Calculated properties

Crystal	Symmetry	System	measured	Functional	Remark	Result
Be3Hg2ZnS6	P3m1, No. 156	under biaxial strain of -3.6% in the (0001) plane	-	r²SCAN+D4+SOC	doubtful: the gap is so narrow that the bands may be crossed or inverted	computed band gap 0.1 eV
tetragonal scheelite bismuth vanadate	I41/a, No. 88	-	BiVO4 (C2/c): static permittivity 68 (polycrystal, microwave measurement at 5 GHz)	r2SCAN	-	static permittivity 75